Calculated properties

Formula & Symmetry & Method & Remark & Volume [Å³/atom] & experiment \\
\hline
211 MAX phase V$_2$AlC & - & PBEsol & - & 12 & - \\
Zr$_2$CSe & R$\bar{3}$m & PBEsol & - & 16 & - \\
CaGeSi & R3m & MACE-MPA-0 (machine-learned potential) & - & 23 & - \\
NaI & F-43m & PBEsol & - & 44 & NaI (Fm-3m): volume 33.90 Å³/atom (diffraction) \\
ordered CsPbBr$_{2.75}$Cl$_{0.25}$ & Pm & PBEsol & - & 36 & - \\
La2Ni2In & P4/mbm & PBEsol & - & 22 & - \\
Cs$_2$PbSnCl$_6$ & P4/m & PET-OMat-S (machine-learned potential) & - & 36 & - \\
full-Heusler VCo$_2$Sn & - & PBE & - & 14 & volume 13.37 Å³/atom (diffraction) \\
Na2H6SeSO10 & P1 & LDA & - & 10 & - \\
Bi$_3$FeNi$_2$S$_8$ & R$\bar{3}$m & PBE & doubtful & 22 & - \\
NaGaGe$_2$O$_6$ clinopyroxene & - & MACE-MPA-0 (machine-learned potential) & - & 12 & volume 11.46 Å³/atom (293 K, diffraction) \\
ordered Ta$_{0.5}$Nb$_{0.5}$Te$_4$ & P422 & PBE & - & 30 & - \\
Sc$_2$O$_2$Se & I4/mmm & PBE & - & 15 & - \\
Fe$_3$GaN & Pm$\bar{3}$m & PBE & doubtful & 10 & - \\
ordered W$_{0.75}$Mo$_{0.25}$STe$_{0.5}$Se$_{0.5}$ & Pm & MACE-MPA-0+D3(BJ) (machine-learned potential) & - & 20 & - \\
ordered Sn$_{0.5}$Ge$_{0.5}$ & I$\bar{4}$m2 & PBEsol & - & 29 & - \\
Pb2HfTiO6 & I4mm & LDA & - & 13 & - \\
Hg$_2$ZnS$_2$Se & P3m1 & PBE & - & 26 & - \\
ellisite (Tl$_3$AsS$_3$) & - & PBEsol & - & 26 & volume 26.41 Å³/atom (diffraction) \\
CuGaSSe & Cc & PBEsol & - & 20 & - \\
HfVB$_4$ & Immm & PBE & - & 9 & - \\
Si$_2$GeC & P$\bar{4}$m2 & PBE & - & 16 & - \\
ordered Sn$_{0.5}$Ge$_{0.5}$BiSbTe$_4$ & P2 & r2SCAN & - & 35 & - \\
ordered Zn$_{0.5}$Cd$_{0.5}$Al$_2$Se$_4$ & C2 & PET-OMAD-S (machine-learned potential) & - & 24 & - \\